Computed values

## MnFe7 (space group P2/m), +2% biaxial strain in the (001) plane
PBE results
lattice parameter a: 2.500 Å
b: 4.099 Å
c: 9.193 Å
mass per unit volume: 7.900 g/cc
average nearest-neighbor distance: 2.434 Å
distance from iron to the closest atom in its first coordination shell: 2.420 Å

## MoReS4, sheet, +1.6% biaxial strain in its plane
CHGNet 0.3.0 (machine-learned potential) results
strain energy: 5.854 meV/atom
mean in-plane stress (σxx + σyy)/2 (negative in compression): 1.913 N/m

## PtCoO2 (space group R-3m), at 3 GPa
PBEsol results
average vF: 6.006 10⁵ m/s
isotropically averaged Drude plasma energy: 4.593 eV
ħω_p,ab: 5.623 eV
orientation-averaged ρλ product: 19.62 10⁻¹⁶ Ω m²
ρλ figure of merit for basal-plane transport: 13.10 10⁻¹⁶ Ω m²

## ordered In0.75Al0.25As (space group Cm), -0.5% biaxial strain in the (001) plane
PET-OMAD-S (machine-learned potential) results
strain energy: 0.356 meV/atom
mean in-plane stress (negative in compression): -0.439 GPa

## ordered Cd0.5Zn0.5O (space group P3m1), +0.5% biaxial strain in the (0001) plane
HSEsol results
remark: doubtful: it includes the strain energy of another functional's geometry
strain energy: 3.067 meV/atom

## ordered In0.75Ga0.25 (space group Cmmm), -3% biaxial strain in the (100) plane
r2SCAN results
remark: doubtful
longest In–neighbour distance in the first coordination sphere: 3.300 Å

## In4AlP4As (space group Imm2)
LDA results
lowest zone-center optical phonon frequency (negative if imaginary): 47.99 cm⁻¹

## ordered Mg0.2Zn0.8O (space group C2/m), +1.5% uniaxial strain along [001]
HSE06@PBE results
calculated lowest direct bandgap: 3.564 eV
experiment: Mg0.2Zn0.8O (alloy, Fm-3m): smallest direct gap 4.73 eV (film, abstract says band gap)

## Li2CoNiO4 (space group P-3m1)
PBE results
E_form: -1.36 eV per atom

## Li2TaNbO6 (space group R3), at 6 GPa
LDA results
remark: doubtful: the result may have an error that comes from the set-up or the analysis
effective mass of electrons: 1.35 m0

## InScO3 (space group R3m)
MACE-MPA-0 (machine-learned potential) results
volume per atom: 13.2 Å3/atom

## β-tin Ge (space group I41/amd)
PBE results
lowest zone-center optical phonon frequency (negative if imaginary): 67.84 cm⁻¹

## InGa3Se3S (space group P3m1)
PET-MAD-S 1.6+D3(BJ) (machine-learned potential) results
E_form: -0.69 eV per atom

## FeGa2 (space group P4/mmm), on the lattice of FeSi2
PBE results
lowest zone-center optical phonon frequency (negative if imaginary): 143.8 cm⁻¹

## MgY2Te4 (space group P-6m2)
revPBE results
hole eff. mass (directional harmonic avg.): 0.767 m0

## MgZnSSe (space group P3m1), +2% biaxial strain in the (0001) plane
PBE results
lowest zone-center optical phonon frequency (negative if imaginary): 58.20 cm⁻¹

## VNiSi (space group F-43m), +2.25% shear strain between [001] and [110]
PBEsol results
calculated energy gap: 0.00 eV

## BaHfSi3O9 (space group P-6c2)
PBEsol results
effective mass of electrons: 0.53 m0

## BiFeO3 (space group R3c)
WC results
electronic DOS in a window of about ±0.2 eV centered on the Fermi energy: 0.607 states/eV per atom
spin polarisation in the vicinity of the Fermi level: -60.90 %
maximum local spin moment: 2.325 μ_B
experiment: ordered moment 4.11 μB (rhombohedrally distorted perovskite, single crystal, for Fe)

## Pb2TiSiO6 (space group Fm-3m)
PBEsol results
volume per atom: 11.0 Å3/atom

## In2Ga4ScAlSe12 (space group P1)
RPBE results
calculated lowest direct bandgap: 0.932 eV

## CoPt2Cu (space group Pmmm)
EAM (force field) results
lowest zone-center optical phonon frequency (negative if imaginary): 71.44 cm⁻¹

## ZrTiO4 (space group I-4m2), +1% uniaxial strain along [110], other dimensions held
PBEsol results
lowest zone-center optical phonon frequency (negative if imaginary): -161.1 cm⁻¹

## In3GaSe3S (space group P3m1), +3% biaxial strain in the (0001) plane
r2SCAN+rVV10 results
effective mass of electrons: 0.08 m0

## NaBiTi2O6 (space group P4mm), at 8 GPa
SevenNet-0 (machine-learned potential) results
volume per atom: 11.7 Å3/atom

## SnPt2S6 (space group P-3m1)
r2SCAN+rVV10 results
lowest zone-center optical phonon frequency (negative if imaginary): 24.44 cm⁻¹

## HfSi5Ge6 (space group P3m1)
PBE results
volume per atom: 23.2 Å3/atom

## PAsO4 (space group Cmcm)
r2SCAN+D3(BJ)-ATM results
calculated energy gap: 1.63 eV

## Pt2Bi3Sb (space group P21)
PBE results
remark: doubtful: it includes the strain energy of another functional's geometry
E_form: -0.27 eV per atom

## fluorite-type Al2Cu
PBEsol results
electronic DOS in a window of about ±0.2 eV centered on the Fermi energy: 0.279 states/eV per atom
average vF: 11.45 10⁵ m/s

## FeCoB2 (space group I-4m2)
r2SCAN results
remark: doubtful: it includes the strain energy of another functional's geometry
E_form: -0.28 eV per atom

## YGa2N3 (space group C2/c)
PBEsol results
remark: doubtful
hole eff. mass (directional harmonic avg.): 0.431 m0